DFT results

Calculations on CoPTe in Pmn2₁ with PET-OMat-S (machine-learned potential) yield a G_VRH of 76.86 GPa, a Hill-averaged Young's modulus of 190.4 GPa, a polycrystalline Poisson's ratio ν (Hill average) of 0.239, a polycrystalline longitudinal sound velocity of 5.652 km s⁻¹, a transverse acoustic velocity vT in polycrystalline form of 3.311 km s⁻¹ and a Debye temperature from elastic constants of 423.6 K.

Calculations on HfSnO4 in Cmmm with r²SCAN yield a G_VRH of 103.4 GPa, a Hill-averaged Young's modulus of 267.7 GPa, a polycrystalline Poisson's ratio ν (Hill average) of 0.294, a polycrystalline longitudinal sound velocity of 6.619 km s⁻¹, a transverse acoustic velocity vT in polycrystalline form of 3.575 km s⁻¹ and a Debye temperature from elastic constants of 513.9 K.

Calculations on RhPt₂Cu₂Ni₃ in C2/m with MACE-MPA-0 (machine-learned potential) yield a G_VRH of 81.99 GPa, a Hill-averaged Young's modulus of 216.4 GPa, a maximum phonon frequency at Γ (simulation cell) of 252.9 1/cm, an excess enthalpy over a mechanical mixture of I4/mmm RhPt₂Cu₅ and I4/mmm RhPt₂Ni₅ of 3.774 meV per atom, a polycrystalline Poisson's ratio ν (Hill average) of 0.320 and a polycrystalline longitudinal sound velocity of 4.912 km s⁻¹.

Calculations on Cu₂InSi in P2₁/m with MACE-MPA-0 (machine-learned potential) yield a G_VRH of 22.43 GPa, a Hill-averaged Young's modulus of 61.45 GPa, a polycrystalline Poisson's ratio ν (Hill average) of 0.370, a polycrystalline longitudinal sound velocity of 3.978 km s⁻¹, a transverse acoustic velocity vT in polycrystalline form of 1.808 km s⁻¹ and a Debye temperature from elastic constants of 239.2 K.

Calculations on Cs₂PdSe₂ in Immm with HSEsol yield a G_VRH of 11.72 GPa, a Hill-averaged Young's modulus of 31.17 GPa, a polycrystalline Poisson's ratio ν (Hill average) of 0.330, a polycrystalline longitudinal sound velocity of 2.857 km s⁻¹, a transverse acoustic velocity vT in polycrystalline form of 1.440 km s⁻¹ and a Debye temperature from elastic constants of 152.8 K.

With MACE-MPA-0 (machine-learned potential), we obtain for ordered Mg₂Sn₀.₅Ge₀.₅O₄ in F4̄3m a G_VRH of 79.30 GPa, a Hill-averaged Young's modulus of 203.1 GPa, a maximum phonon frequency at Γ (simulation cell) of 727.0 1/cm, an excess enthalpy over a mechanical mixture of Fd3̄m Mg₂GeO₄ and Fd3̄m Mg₂SnO₄ of 8.499 meV per atom, a polycrystalline Poisson's ratio ν (Hill average) of 0.281 and a polycrystalline longitudinal sound velocity of 7.647 km s⁻¹.

With GGA-PBEsol, we obtain for chalcopyrite CuInSe₂ a G_VRH of 22.77 GPa, a Hill-averaged Young's modulus of 60.99 GPa, a C11 of 81.07 GPa, a C12 of 54.15 GPa, a C13 of 54.31 GPa and a C33 of 81.87 GPa. As measured, it has a shear modulus of 21.81 GPa (polycrystal, 295 K, from pulse-echo speeds of sound) and a Young's modulus of 68.8 GPa (chalcopyrite, ultrasound).

Calculations on Cs3K3Te2SSe3 in R3 with GGA-PBEsol yield a G_VRH of 6.83 GPa, a Hill-averaged Young's modulus of 17.72 GPa, a maximum phonon frequency at Γ (simulation cell) of 357.3 1/cm, an excess enthalpy over a mechanical mixture of P3m1 CsKTeSe and P3m1 CsKSSe of 5.092 meV per atom, a polycrystalline Poisson's ratio ν (Hill average) of 0.296 and a polycrystalline longitudinal sound velocity of 2.571 km s⁻¹.

With MACE-MPA-0 (machine-learned potential), we obtain for Ag2GaBO4 in I-4 a G_VRH of 31.49 GPa, a Hill-averaged Young's modulus of 87.15 GPa, a C11 of 179.8 GPa, a C12 of 108.2 GPa, a C13 of 106.0 GPa and a C33 of 139.1 GPa.

Calculations on La₈P₄Se₃ in C2/m with PET-OMat-S (machine-learned potential) yield a G_VRH of 32.97 GPa, a Hill-averaged Young's modulus of 83.44 GPa, a maximum phonon frequency at Γ (simulation cell) of 261.7 1/cm, a polycrystalline Poisson's ratio ν (Hill average) of 0.266, a polycrystalline longitudinal sound velocity of 4.326 km s⁻¹ and a transverse acoustic velocity vT in polycrystalline form of 2.444 km s⁻¹.

With GGA-PBEsol, we obtain for Ag2BiAlS4 in Pmn21 a G_VRH of 11.10 GPa, a Hill-averaged Young's modulus of 30.93 GPa and a polycrystalline Poisson's ratio ν (Hill average) of 0.393.

Calculations on ordered In₀.₅Ga₀.₅Sb in P3m1 with MACE-MPA-0 (machine-learned potential) yield a G_VRH of 21.80 GPa, a Hill-averaged Young's modulus of 56.20 GPa, a C11 of 74.73 GPa, a C12 of 34.59 GPa, a C13 of 23.80 GPa and a C33 of 85.79 GPa.

With GGA-PBEsol, we obtain for Cs₂MnBr₆ in Fm3̄m a G_VRH of 6.34 GPa, a Hill-averaged Young's modulus of 16.04 GPa, a C11 of 17.55 GPa, a C12 of 8.23 GPa, a C44 of 7.80 GPa and a max. atomic spin moment ms of 2.959 μ_B.

With r²SCAN, we obtain for Rb₂LiMnH₆ in P3̄m1 a G_VRH of 11.25 GPa, a Hill-averaged Young's modulus of 27.97 GPa, a C11 of 38.42 GPa, a C12 of 13.06 GPa, a C13 of -1.05 GPa and a C33 of 65.34 GPa.

With PET-OMat-S (machine-learned potential), we obtain for Mo₃Co₂NiSi₃ in P3m1 a G_VRH of 40.30 GPa, a Hill-averaged Young's modulus of 112.5 GPa, a C11 of 212.6 GPa, a C12 of 157.7 GPa, a C13 of 155.7 GPa and a C33 of 252.1 GPa.

Calculations on LiBC in P6̄m2 with PET-OMAD-S (machine-learned potential) yield a G_VRH of 116.4 GPa, a Hill-averaged Young's modulus of 277.0 GPa, a C11 of 574.4 GPa, a C12 of 127.6 GPa, a C13 of -7.09 GPa and a C33 of 198.1 GPa.